An ultrathin sheet of Sn<sub>3</sub>SeS<sub>5</sub> was studied in HSE06@PBE, where its calculated smallest direct gap equals 2.513 eV. NbWS<sub>2</sub>Se<sub>2</sub> (P-6m2) (+2% biaxial strain parallel to (0001)) was studied in rev-vdW-DF2, where its density of states within about 0.2 eV of the Fermi level equals 0.456 states/eV per atom. Within DFT-PBEsol, FeCo<sub>6</sub>Pt (P4/mmm) (-1.5% biaxial strain parallel to (110)) is found to have a calculated band gap of 0.0 eV. CoAuAs<sub>2</sub>S<sub>2</sub> (P2<sub>1</sub>) (+1.5% biaxial strain parallel to (010)) was studied in DFT-PBE, where its density of states within about 0.4 eV of the Fermi level equals 0.536 states/eV per atom, its energy relative to the unstrained cell equals 4.324 meV/atom and its mean in-plane stress, positive in tension equals 2.639 GPa. BeZnS<sub>2</sub> (R3m) (+2% biaxial strain parallel to (0001)) was studied in DFT-PBEsol, where its mean electron mass equals 0.41 m_e. Within PBE+D3, InGaS2 (P-6m2) (-2.25% uniaxial strain along [1-100]) is found to have a mean electron mass of 0.17 m_e. Sn<sub>3</sub>SiGe<sub>2</sub> (Imm2) (-2% biaxial strain parallel to (001)) was studied in DFT-PBE (remark: doubtful), where its density of states within about 0.2 eV of the Fermi level equals 0.106 states/eV per atom. A sheet of InSbSTe2 (on the lattice of BiSbSTe2) was studied in SevenNet-l3i5+D3(BJ) (machine-learned potential) (remark: without LO-TO splitting), where its top optical phonon equals 246 cm-1. Within PBE+D3(BJ), WSnS2Te2 (P-6m2) (at 6 GPa) is found to have a volume of 21 Å³/atom. Within DFT (LDA), ordered In<sub>0.75</sub>Ga<sub>0.25</sub>Se<sub>0.625</sub>S<sub>0.375</sub> (Pm) (-0.8% biaxial strain parallel to (001)) is found to have a mean electron mass of 0.10 m_e. Ge<sub>8</sub>Si<sub>7</sub>C (Cm) was studied in PBE+D3, where its density of states within about 0.4 eV of the Fermi level equals 0.077 states/eV per atom. ordered InP<sub>0.25</sub>As<sub>0.25</sub>Sb<sub>0.5</sub> (R3m) was studied in DFT-PBE, where its energy of formation equals -0.1 eV/atom. Zn2KBO3Cl2 (R32) ((0001) biaxial strain, ε = -0.8%) was studied in DFT-PBEsol, where its lattice constant a equals 4.915 Å, its lattice constant c equals 26.10 Å, its density equals 2.733 g/cm³, its mean distance to the nearest neighbour equals 1.888 Å, its shortest distance from O to its first shell of neighbours equals 1.374 Å and its longest distance from O to its first shell of neighbours equals 1.374 Å. In experiments on unstrained Zn2KBO3Cl2 (R32), a = 4.962, c = 26.386 Å (293 K, X-ray diffraction). Within rev-vdW-DF2, TeI2 (P42/mnm) is found to have a hole mass (harmonic mean over directions) of 0.481 m_e. Within DFT-PBEsol, CoPd (R-3m) is found to have a volume of 13 Å³/atom. Within DFT-r2SCAN, a sheet of BiSb3Se3Te3 (+3% uniaxial strain in its plane, at right angles to a shortest lattice vector) (remark: doubtful) is found to have an ionization energy of 5.6 eV.